DFT results

Crystal; Symmetry; Case; expt.; Functional; Remark; Result
CsScGeBr6; P312; at 4 GPa; -; HSE06+BSE; -; "lowest direct exciton binding energy 0.717 eV; lowest bright exciton energy 2.584 eV"
MgBeGe2P4; I-4; -3.6% biaxial strain in the (001) plane, other dimensions held; -; HSE; -; "computed min. direct gap 1.916 eV; energy relative to the unstrained structure 31.33 meV atom⁻¹; avg. in-plane stress (+ = tension) -7.666 GPa"
La2O2Te; I4/mmm; +2.25% uniaxial strain along [110]; -; HSE; -; computed band-gap energy 2.70 eV
InAl2P3; Immm; -; -; GGA-PBEsol; -; atomic volume 17.5 Å^3/atom
In4AlP4As; Imm2; -; -; PET-OMAD-S (machine-learned potential); without LO-TO splitting; highest phonon wavenumber at q = 0 (without LO–TO splitting) 387 1/cm
W2VSe4Te2; P3m1; -; -; r2SCAN+rVV10; -; "theoretical density 7.993 g/cm3; average nearest-neighbour interatomic distance 2.584 Å; lattice constant a 3.380 Å; c lattice constant 20.79 Å; mean V-site bond distance (CN = 6) 2.656 Å"
SrMgPCl; P3m1; -; -; GGA-PBEsol; -; "direction-averaged hole mass mh (harmonic mean) 0.543 m₀; GH 21.53 GPa; Hill-averaged Young's modulus 55.72 GPa; C11 86.94 GPa; C12 23.68 GPa"
Al5C3N; P63mc; -; -; r2SCAN+D3(BJ)-ATM; -; "one-third of the trace of the high-frequency dielectric tensor 6.476; direction-averaged n(0) 2.545"
Cd4ZnSeTe4; I-4m2; -1.5% biaxial strain in the (001) plane; -; PET-MAD-S 1.6 (machine-learned potential); -; "energy relative to the unstrained structure 2.091 meV atom⁻¹; avg. in-plane stress (+ = tension) -0.697 GPa"
F; R-3m; at 2 GPa; -; LC-ωPBE; doubtful: the result may owe much to the strain of another method's geometry; computed band-gap energy 11.77 eV
MnPtNi4; Cmmm; +0.75% uniaxial strain along [100]; -; GGA-PBEsol; -; lowest zone-center optical phonon frequency (negative if imaginary) 142.1 1/cm
TaPt4; I4/m; -; -; SevenNet-l3i5 (machine-learned potential); -; lowest zone-center optical phonon frequency (negative if imaginary) 80.46 1/cm
BeZn2CdTe4; P-42m; -; -; r²SCAN; without LO-TO splitting; highest phonon wavenumber at q = 0 (without LO–TO splitting) 398 1/cm
SrO2; Immm; at 7.5 GPa; SrO2 (I4/mmm) at ambient pressure: volume = 13.76 Å³/atom (diffraction); PET-MAD-S 1.6 (machine-learned potential); -; atomic volume 14.1 Å^3/atom
NbMoGe2Si2; Amm2; -; -; HSE03; -; electronic density of states near the Fermi level (within about 0.2 eV) 0.255 states/eV per atom
SrPdGe3; I4mm; at 5 GPa; -; GGA-PBEsol; -; lowest zone-center optical phonon frequency (negative if imaginary) 97.52 1/cm